r2SCAN gives CuNbO3 in C2/m (under biaxial strain of -1.5% in the (100) plane) a lattice constant a of 9.596 Å, a b-axis lattice constant of 8.421 Å, a lattice parameter c of 6.644 Å, a theoretical density of 5.061 g/cm3, a mean nearest-neighbour distance of 1.837 Å and a smallest first-neighbour distance of oxygen of 1.792 Å. In experiments on CuNbO3 (C2/m), a = 9.499, b = 8.439, c = 6.768 Å (powder X-ray diffraction, on the paper's own axes).